At the DFT (r2SCAN) level, monoclinic Zn5In2TeSe7 (space group Cm) shows a volume of 25.5 Å³/atom.

According to r2SCAN+D3(BJ)-ATM, monoclinic ZrSnS4 (space group P21) has a volume of 21.7 Å³/atom.

At the DFT (r2SCAN) level, orthorhombic SbPS4 (space group C2221) shows a volume of 26.5 Å³/atom. Experiment gives SbPS4 (P-1) a volume of 25.58 Å³/atom (293 K, diffraction).

At the PET-OMAD-S (machine-learned potential) level, trigonal ordered CdS0.5Se0.5 (space group P3m1) shows a volume of 26.4 Å³/atom.

According to PET-OMat-S (machine-learned potential), tetragonal Hf2Ni2AlAs (space group I-42d) has a volume of 16.9 Å³/atom.

At the DFT (r2SCAN) level, monoclinic TaTiP2 (space group Pc) shows a volume of 15.7 Å³/atom.

According to vdW-DF3-opt2, B1 ZnO has a volume of 9.9 Å³/atom. When ZnO (P63mc) is measured, the volume is 11.90 Å³/atom (293 K, diffraction).

According to hybrid DFT (HSE06), tetragonal ordered Mg0.5Zn0.5Ge0.5Si0.5As2 (space group I-4) has a volume of 23.1 Å³/atom.

At the DFT (r2SCAN) level, V5Mo2 (space group C2/m) shows a volume of 13.9 Å³/atom.

At the DFT (PBEsol) level, monoclinic AgAuSnTiTe4 (space group C2) shows a volume of 32.1 Å³/atom.

According to MACE-MPA-0 (machine-learned potential), hexagonal Zr3NiLiCuAl3 (space group P-62c) has a volume of 16.5 Å³/atom.

At the DFT (r2SCAN) level, orthorhombic Zr5TiBSb2 (space group Amm2) shows a volume of 20.0 Å³/atom.

At the MACE-MPA-0+D3(BJ) (machine-learned potential) level, InGa3TeSe3 (space group Cm) shows a volume of 26.9 Å³/atom.

At the SCAN+rVV10 level, monoclinic Te2AsPS (space group C2/m) shows a volume of 24.5 Å³/atom.

At the PET-OMAD-S (machine-learned potential) level, orthorhombic Ag2GeS3 (space group Imm2) shows a volume of 21.6 Å³/atom. In experiments on Ag2GeS3 (Cmc21), the volume is 22.06 Å³/atom (diffraction).

At the hybrid DFT (HSE06) level, tetragonal TaVO5 (space group P4/n) shows a volume of 13.2 Å³/atom. In experiments on TaVO5 (Pnma), the volume is 16.19 Å³/atom (diffraction).

According to DFT (PBEsol), Pd2ZrSi2 (space group I4/mmm) has a volume of 15.5 Å³/atom.

At the hybrid DFT (HSE06) level, rhombohedral ordered Ba0.375Ca0.125Sr0.5Cd (space group R3m) shows a volume of 41.5 Å³/atom.

At the hybrid DFT (HSE06) level, TaNb7N8 (space group P-6m2) shows a volume of 10.5 Å³/atom.

According to DFT (r2SCAN), monoclinic AgZnHgGaS2Se2 (space group Cm) has a volume of 23.8 Å³/atom.

At the DFT (r2SCAN) level, PoSe (space group P4/mmm) shows a volume of 30.6 Å³/atom.

At the mBEEF level, cubic ZnO2 (space group Fm-3m) shows a volume of 9.9 Å³/atom.

At the PET-OMat-S (machine-learned potential) level, monoclinic TiRh2Fe (space group C2/m) shows a volume of 13.8 Å³/atom.

At the hybrid DFT (HSE06) level, orthorhombic ordered Ge0.75Si0.25 (space group Pmm2) shows a volume of 22.1 Å³/atom.